Simulation summary

Task: estimate the r2SCAN+rVV10 result for MgGeO2 in P63mc (remark: without LO-TO splitting).
Answer: top zone-centre optical mode 671 1/cm

Task: estimate the rev-vdW-DF2 result for SnBiSe₃ in #148 (remark: without LO-TO splitting).
Answer: top zone-centre optical mode 218 1/cm

Q: What does GGA-PBEsol give for In3AlP3Sb in Cm (on the lattice of Ga3AlP3Sb) (remark: without LO-TO splitting)?
A: The top zone-centre optical mode is 502 1/cm.

Task: estimate the r²SCAN result for CdGeAsSb in #9 (remark: without LO-TO splitting).
Answer: top zone-centre optical mode 251 1/cm

Q: What does HSE give for TiPt₆Pd in #123 (-2% biaxial strain in the (001) plane) (remark: without LO-TO splitting)?
A: The top zone-centre optical mode is 219 1/cm.

Task: estimate the WC result for CsRbTe in F-43m (remark: without LO-TO splitting).
Answer: top zone-centre optical mode 79 1/cm

Q: What does r²SCAN give for BaFCl in #129 (on the lattice of EuFCl) (remark: without LO-TO splitting)?
A: The top zone-centre optical mode is 352 1/cm.

Task: estimate the r²SCAN result for CsRbV₂N₄ in #216 (-1% uniaxial strain along [110]) (remark: without LO-TO splitting).
Answer: top zone-centre optical mode 1067 1/cm

Task: estimate the HISS result for Zr2N2Se in P63/mmc (+1% biaxial strain in the (0001) plane, other dimensions held) (remark: without LO-TO splitting).
Answer: top zone-centre optical mode 701 1/cm

Task: estimate the HSE12s result for BaSrZnGe in #38 (remark: without LO-TO splitting).
Answer: top zone-centre optical mode 166 1/cm

Task: estimate the HSE result for BaSc2Zn2 in Cmmm (remark: without LO-TO splitting).
Answer: top zone-centre optical mode 218 1/cm

Task: estimate the GGA-PBEsol result for Ag₂CuIn in #139 (on the lattice of Pd2CuIn) (remark: without LO-TO splitting).
Answer: top zone-centre optical mode 220 1/cm

Q: What does GGA-PBEsol give for Na₂Ag₂ThS₄ in #12 (remark: without LO-TO splitting)?
A: The top zone-centre optical mode is 289 1/cm.

Q: What does GFN1-xTB (tight binding) give for InB₃N₄ in #215 (remark: without LO-TO splitting)?
A: The top zone-centre optical mode is 892 1/cm.

Q: What does optB88-vdW give for Tl₂BaSn₂Te₄ in #12 (remark: without LO-TO splitting)?
A: The top zone-centre optical mode is 137 1/cm.

Task: estimate the GGA-PBEsol result for baddeleyite-type NbNO in #14 (+1.5% biaxial strain in the (010) plane, other dimensions held) (remark: without LO-TO splitting).
Answer: top zone-centre optical mode 771 1/cm

Q: What does HSE give for TiN (+2% biaxial strain in the (111) plane) (remark: without LO-TO splitting)?
A: The top zone-centre optical mode is 526 1/cm.

Task: estimate the HSE result for Pd3FeAg2 in P4/mmm (remark: without LO-TO splitting).
Answer: top zone-centre optical mode 234 1/cm

Task: estimate the r²SCAN result for Cd₃SnSeTe₃ in #160 (remark: without LO-TO splitting).
Answer: top zone-centre optical mode 158 1/cm

Q: What does r²SCAN give for Pt2CuB in P-3m1 (remark: without LO-TO splitting)?
A: The top zone-centre optical mode is 487 1/cm.

Task: estimate the PET-OMat-S (machine-learned potential) result for CuIn₄AlS₈ in #111 (on the lattice of CuIn4AlSe8) (remark: without LO-TO splitting).
Answer: top zone-centre optical mode 393 1/cm

Task: estimate the GGA-PBEsol result for CsNaMoCl6 in P312 (+2.4% biaxial strain in the (0001) plane) (remark: without LO-TO splitting).
Answer: top zone-centre optical mode 325 1/cm

Task: estimate the r²SCAN result for CuTaO₃ in #167 (remark: without LO-TO splitting).
Answer: top zone-centre optical mode 848 1/cm

Task: estimate the GGA-PBEsol result for Cu₃AsSe₄ in #215 (remark: without LO-TO splitting).
Answer: top zone-centre optical mode 219 1/cm

Q: What does rVV10 give for alpha-nitrogen (N) (at 3 GPa) (remark: without LO-TO splitting)?
A: The top zone-centre optical mode is 2332 1/cm.
Experiment gives N2 (Pa-3) at ambient pressure a highest zone-centre phonon of 2328 cm⁻¹ (Raman).

Q: What does MACE-MPA-0 (machine-learned potential) give for CdZn₄O₅ in #119 (remark: without LO-TO splitting)?
A: The top zone-centre optical mode is 505 1/cm.

Task: estimate the r²SCAN result for Ba₄CoCuAg₂N₂ in #139 (remark: without LO-TO splitting).
Answer: top zone-centre optical mode 783 1/cm

Task: estimate the r²SCAN result for ZnSiO3 in Amm2 (remark: without LO-TO splitting).
Answer: top zone-centre optical mode 1003 1/cm

Q: What does GFN1-xTB (tight binding) give for Cu₃AgCl₄ in #121 (+1.6% biaxial strain in the (001) plane) (remark: without LO-TO splitting)?
A: The top zone-centre optical mode is 248 1/cm.

Q: What does HSE give for Ba₃SrGa₄Si₄ in #187 (-2.25% uniaxial strain along [0001]) (remark: without LO-TO splitting)?
A: The top zone-centre optical mode is 355 1/cm.

Q: What does SOGGA give for Al2TeSe4 in I4/m (-3% uniaxial strain along [110]) (remark: without LO-TO splitting)?
A: The top zone-centre optical mode is 402 1/cm.

Task: estimate the GGA-PBEsol result for LiTlS₂ in #115 (remark: without LO-TO splitting).
Answer: top zone-centre optical mode 393 1/cm